Calculated properties

compound	symmetry	system	theory	remark	result	experimental value
CaRhSi	P4/nmm	(100) surface, 8.2 Å film	rev-vdW-DF2	doubtful: it includes the strain energy of another functional's geometry	surface formation energy 1.36 J/m2	-
Mo1 Ta3 W2	P3m1	-	r²SCAN	-	unit-cell parameter a 4.579 Å; c 5.532 Å; crystal density 16.64 g/cm^3; average nearest-neighbor distance 2.745 Å; minimum nearest-neighbour distance 2.737 Å	-
Fe1 Ga1 Pt3	C2/c	(010) surface, 14.5 Å thick film	r²SCAN	-	net spin moment 0.79 Bohr magnetons per atom	-
K1 Se3 Tl1	Cmc2_1	-	r2SCAN+SOC	doubtful: it includes the strain energy of another functional's geometry	E_form -0.60 eV per atom	-
orthorhombic magnesium germanium nitride	Pna2_1	zinc incorporated on the germanium sublattice, 1 of 8 replaced	HSE	-	calculated maximum bandgap in the neighbourhood of the Fermi energy 2.582 eV; calculated energy gap between occupied and unoccupied states 1.052 eV; total spin moment per cell 2 Bohr magnetons; largest local spin magnetic moment μ_spin 0.505 Bohr magnetons	MgGeN2 (Pna21): band gap = 4.28 eV (film, optical transmittance)
Fe1 Na1 P1	P4/nmm	(101) surface, 9.8 Å thick film	r2SCAN+rVV10	doubtful: it includes the strain energy of another functional's geometry	surface formation energy 1.16 J/m2	-
K2TeS3	P21/c	Nb substituting for Te, 1 in 4	GAM	-	calculated energy gap between occupied and unoccupied states 0.338 eV	-
Mn3 O6 Re1	P2_1/c	-	GGA-PBEsol	not the ground state; doubtful	calculated energy gap 0.00 eV	-
TiGe3O8	P2/m	neutral Ge vacancy (site 1 of 2), 48-atom cell	HSE	-	calculated maximum bandgap in the neighbourhood of the Fermi energy 1.572 eV; calculated energy gap between occupied and unoccupied states 0.000 eV; largest local spin magnetic moment μ_spin 0.799 Bohr magnetons	-
Au6Ag	P4/mmm	Pt substituting for Au (12-fold site), 1 in 24	GGA-PBEsol	-	N(E) within ~0.4 eV of EF 0.289 states/eV per atom	-
In5GaSe3S3	P1	neutral Se-on-S antisite (site 3 of 3), 36-atom cell	HSE06+D3(BJ)	-	calculated maximum bandgap in the neighbourhood of the Fermi energy 1.466 eV; calculated energy gap between occupied and unoccupied states 1.466 eV	-
LaSmN2	P4/mmm	-	HSE	doubtful: the run may have ended in a false, metastable or unconverged electronic or spin state	calculated energy gap 0.00 eV	-
Zr3S2Te4	P3m1	Se substituting for S (site 1 of 2), 12.5% Se	rVV10	doubtful	N(E) within ~0.4 eV of EF 0.329 states/eV per atom	-
TiMoCoAl	F-43m	-	r²SCAN	-	N(E) within ~0.4 eV of EF 0.582 states/eV per atom; spin polarization near the Fermi level 10.68 %; largest local spin magnetic moment μ_spin 1.839 Bohr magnetons	-
4Hb-tantalum disulphide	-	nitrogen incorporated on the sulfur sublattice (site 1 of 2), 1 of 24 replaced	r2SCAN+D3(BJ)	-	substitution energy E_sub 0.69 eV	-
AuZn5	P-62m	(10-10) surface, 16.5 Å film	HSE	-	N(E) within ~0.2 eV of EF 0.170 states/eV per atom	-
Ac4 Ag3 Cu1 O4 S3 Se1	Cm	-	MACE-MPA-0 (machine-learned potential)	-	E_form -2.06 eV per atom	-
Ba2 Se5 Si1	Cm	neutral silicon vacancy, vs. pure elements, 32 atoms/cell	PET-MAD-S 1.6 (machine-learned potential)	doubtful: the cell, or its vacuum, may be too small for this result	defect formation energy 3.33 eV	-
TaN (tantalum(III) nitride)	P-62m	(10-10) surface, 16.5 Å thick film	GGA-PBEsol	-	N(E) within ~0.2 eV of EF 0.238 states/eV per atom	-
Ca2LaRh	Cmcm	(110) surface, 7.5 Å film	GGA-PBEsol	-	N(E) within ~0.2 eV of EF 0.922 states/eV per atom	-
Co1 In2 Zr6	P-62m	magnesium incorporated on the indium sublattice, x_Mg = 25%	rev-vdW-DF2	-	N(E) within ~0.4 eV of EF 1.178 states/eV per atom	-
LaFe2AlO6	Imm2	(100) surface, 11.1 Å film	HSE03	-	net spin moment 1.00 Bohr magnetons per atom	-
I2 Mg2 Se1	R-3m	two-dimensional structure, 1 monolayer	r2SCAN+rVV10	-	mh* (harmonic average over directions) 0.470 mₑ	-
Fe1 Rh1 Ta1 Zn1	F-43m	(110) surface, 6.4 Å thick film	GGA-PBEsol	doubtful	net spin moment 0.19 Bohr magnetons per atom	-